Computed values

| formula | symmetry | case | functional | remark | result | observed |
|---|---|---|---|---|---|---|
| tetragonal HfTiNbGe | P4mm | - | DFT-HSE06 | - | C13 97.93 GPa; C33 218.4 GPa; C44 73.74 GPa; ν_VRH 0.341; aggregate compressional wave velocity VP 4.736 km/s; polycrystalline shear wave velocity 2.325 km/s | - |
| trigonal MgHgBeS₃ | P3m1 | - | DFT-PBEsol | - | C13 47.78 GPa; C33 132.2 GPa; C44 18.19 GPa; ν_VRH 0.361; aggregate compressional wave velocity VP 4.548 km/s; polycrystalline shear wave velocity 2.121 km/s | - |
| rhombohedral Mg₃Al₂S₆ | R3 | - | DFT-r2SCAN | - | C13 28.93 GPa; C33 84.77 GPa; C44 19.64 GPa; ν_VRH 0.294; aggregate compressional wave velocity VP 5.837 km/s; polycrystalline shear wave velocity 3.152 km/s | - |
| tetragonal Nb₂MoCu | P4/mmm | - | DFT-PBEsol | - | C13 145.6 GPa; C33 279.6 GPa; C44 64.29 GPa; ν_VRH 0.342; aggregate compressional wave velocity VP 5.673 km/s; polycrystalline shear wave velocity 2.781 km/s | - |
| tetragonal CrPt₄AuP | P4/mmm | on the lattice of CrPt4CoP | DFT-r2SCAN | - | C13 219.4 GPa; C33 394.1 GPa; C44 64.48 GPa; maximum local spin moment 3.592 μB; ν_VRH 0.382; aggregate compressional wave velocity VP 4.677 km/s | - |
| tetragonal Ta₂W₂Co | I4/mmm | - | DFT-HSE06 | not the ground state | C13 167.8 GPa; C33 379.3 GPa; C44 118.4 GPa; maximum local spin moment 1.932 μB; ν_VRH 0.295; aggregate compressional wave velocity VP 4.969 km/s | - |
| tetragonal Ba₅Bi₂OSe | P4/mmm | on the lattice of Ba5Bi2OTe | DFT-r2SCAN | - | C13 15.99 GPa; C33 52.92 GPa; C44 17.99 GPa; ν_VRH 0.230; aggregate compressional wave velocity VP 3.168 km/s; polycrystalline shear wave velocity 1.876 km/s | - |
| rhombohedral RaSrSTe | R3m | on the lattice of BaSrSTe | DFT-PBEsol | - | C13 37.76 GPa; C33 68.77 GPa; C44 37.47 GPa; ν_VRH 0.284; aggregate compressional wave velocity VP 3.668 km/s; polycrystalline shear wave velocity 2.014 km/s | - |
| tetragonal Fe₂CoPdNi₄ | P4/mmm | - | DFT (LDA) | - | C13 196.6 GPa; C33 340.7 GPa; C44 152.9 GPa; maximum local spin moment 2.906 μB; MAE (positive for easy axis) 0.011 meV atom⁻¹; K_MCA (> 0 for an easy axis) 0.156 MJ/m³ | - |
| hexagonal LaPt | P6₃/mmc | - | HISS | - | C13 59.73 GPa; C33 133.4 GPa; C44 22.06 GPa; ν_VRH 0.382; aggregate compressional wave velocity VP 3.367 km/s; polycrystalline shear wave velocity 1.471 km/s | - |
| tetragonal NaMnAs | P4/nmm | at 4.5 GPa | DFT-PBEsol | - | C13 49.35 GPa; C33 107.2 GPa; C44 31.13 GPa; maximum local spin moment 1.623 μB; ν_VRH 0.302; aggregate compressional wave velocity VP 4.890 km/s | NaMnAs (tetragonal Cu2Sb-type, P4/nmm) at ambient pressure: ordered moment = 4 μB (powder, for Mn, neutron diffraction) |
| TlCdSbBr6 | P312 | - | DFT-r2SCAN | - | C13 12.56 GPa; C33 15.11 GPa; C44 6.83 GPa; ν_VRH 0.350; aggregate compressional wave velocity VP 2.248 km/s; polycrystalline shear wave velocity 1.080 km/s | - |
| tetragonal Mo₂NiCo | P4/mmm | on the lattice of Mo2RhCo | DFT-PBEsol | - | C13 140.4 GPa; C33 293.1 GPa; C44 137.4 GPa; maximum local spin moment 0.517 μB; ν_VRH 0.290 | - |
| tetragonal Hf₂AuAl | I4/mmm | - | DFT-r2SCAN | - | C13 115.7 GPa; C33 213.1 GPa; C44 89.36 GPa; ν_VRH 0.355; aggregate compressional wave velocity VP 3.868 km/s; polycrystalline shear wave velocity 1.831 km/s | - |
| rhombohedral Mg₂Co₃Ga | R-3m | - | DFT-PBEsol | - | C13 69.85 GPa; C33 212.6 GPa; C44 61.59 GPa; maximum local spin moment 1.278 μB; ν_VRH 0.284; aggregate compressional wave velocity VP 5.864 km/s | - |
| BaAl2Hf2O8 | P-3 | on the lattice of BaAl2Ti2O8 | DFT-r2SCAN | - | C13 88.57 GPa; C33 130.9 GPa; C44 15.33 GPa; ν_VRH 0.414; aggregate compressional wave velocity VP 5.010 km/s; polycrystalline shear wave velocity 1.915 km/s | - |
| VCuIn2 | P4/mmm | - | DFT-PBEsol | - | C13 97.49 GPa; C33 162.5 GPa; C44 69.83 GPa; ν_VRH 0.293; aggregate compressional wave velocity VP 4.751 km/s; polycrystalline shear wave velocity 2.569 km/s | - |
| WMoPt2 | P4/mmm | - | DFT-PBEsol | - | C13 216.6 GPa; C33 507.3 GPa; C44 205.4 GPa; ν_VRH 0.280; aggregate compressional wave velocity VP 5.347 km/s; polycrystalline shear wave velocity 2.956 km/s | - |
| kotulskite (PdTe) | P63/mmc | - | BEEF-vdW | - | C13 63.09 GPa; C33 126.6 GPa; C44 16.77 GPa; ν_VRH 0.404; aggregate compressional wave velocity VP 3.588 km/s; polycrystalline shear wave velocity 1.440 km/s | - |
| tetragonal Lu₂Mn₂O₃Se₂ | I4/mmm | - | DFT-PBEsol | not the ground state | C13 49.37 GPa; C33 105.0 GPa; C44 19.91 GPa; maximum local spin moment 2.970 μB; ν_VRH 0.317; aggregate compressional wave velocity VP 4.146 km/s | - |
| hexagonal BaCaPH | P6₃mc | - | DFT-PBEsol | - | C13 28.22 GPa; C33 37.44 GPa; C44 23.94 GPa; ν_VRH 0.292; aggregate compressional wave velocity VP 4.215 km/s; polycrystalline shear wave velocity 2.283 km/s | - |
| rhombohedral YGaCO | R-3m | - | DFT-r2SCAN | - | C13 96.02 GPa; C33 259.9 GPa; C44 93.56 GPa; ν_VRH 0.235; aggregate compressional wave velocity VP 7.187 km/s; polycrystalline shear wave velocity 4.228 km/s | - |
| YFeB | P4/nmm | - | DFT-PBEsol | - | C13 50.04 GPa; C33 97.83 GPa; C44 44.51 GPa; maximum local spin moment 0.755 μB; MAE (positive for easy axis) 0.033 meV atom⁻¹; K_MCA (> 0 for an easy axis) 0.337 MJ/m³ | - |
| hexagonal SbSeI | P6₃mc | - | rev-vdW-DF2 | - | C13 11.18 GPa; C33 28.03 GPa; C44 9.12 GPa; ν_VRH 0.274 | - |